Calculated properties

NbYAsO (space group P4/nmm)
functional: r2SCAN
theoretical bandgap: 0.00 eV

AsP3 (space group Pm), sheet, 2 layers
functional: HSE06+D3(BJ)
theoretical bandgap: 1.83 eV

germania(100) slab (space group Pnma), 9.7 Å thick film
functional: PBEsol+D3
theoretical bandgap: 2.63 eV
lab value: bulk GeO2 (rutile, P42/mnm): band gap = 4.68 eV (10 K, optical absorption)

Cd₆Ru (space group Fm-3m)
functional: optB88-vdW
theoretical bandgap: 0.00 eV

CuNi₃ (space group R-3m)
functional: HSE06
theoretical bandgap: 0.00 eV

CoScGe(10-10) slab (space group P-62m), 22.0 Å thick film
functional: LDA
theoretical bandgap: 0.00 eV

Pt₂Te(0001) slab (space group P6₃/mmc), 8.7 Å thick film
functional: HISS
theoretical bandgap: 0.00 eV

ZrNbNiP (space group P21/m), (010) surface, 3.6 Å film
functional: HSE06
theoretical bandgap: 0.00 eV

MoZnN₂(11-20) slab (space group P6₃/mmc), 7.2 Å thick film
functional: SG4
theoretical bandgap: 0.00 eV

NiNbAs(001) slab (space group Pnma), 14.4 Å thick film
functional: PBEsol
theoretical bandgap: 0.00 eV

yttrium disulfide (space group P2₁/c)
functional: HSE06
theoretical bandgap: 0.90 eV

Pd₂Pt₄V(100) slab (space group C2/m), 8.6 Å thick film
functional: HSE06
theoretical bandgap: 0.00 eV

Pt2Co3Ni2Al7 (space group P2/m)
functional: PBEsol+DMFT
theoretical bandgap: 0.00 eV

ordered Hf₀.₅Ti₀.₅Ni₄ (space group P4/m)
functional: PBEsol
theoretical bandgap: 0.00 eV

Pd₅Rh(101) slab (space group P4/mmm), 10.6 Å thick film
functional: HSE06
theoretical bandgap: 0.00 eV

BiYO₄(001) slab (space group P2/c), 8.2 Å thick film
functional: HISS
theoretical bandgap: 3.45 eV

Sn₄AuPd₂ (space group C2/m)
functional: r2SCAN
theoretical bandgap: 0.00 eV

Mg2ZrTi, (110) film, about 8 Å thick
functional: r2SCAN
theoretical bandgap: 0.00 eV

AgSrBa₂ (space group Pnma)
functional: r2SCAN+SOC
theoretical bandgap: 0.00 eV

V₂CGe (space group R3m)
functional: HSE12s
theoretical bandgap: 0.00 eV
lab value: V2CGe (MAX phase, P63/mmc): band gap = 0 eV (a metal, no gap)

RhSn4 (space group I41/acd), (110) surface, 4.4 Å film
functional: HSE03
theoretical bandgap: 0.00 eV

Au2HgGeS4 (space group Pmn21)
functional: HSE06
theoretical bandgap: 1.68 eV

W₂SiC (space group Pmm2)
functional: HSE06
theoretical bandgap: 0.00 eV

AlNiPtMg(110) slab (space group F-43m), 8.5 Å thick film
functional: r2SCAN
theoretical bandgap: 0.00 eV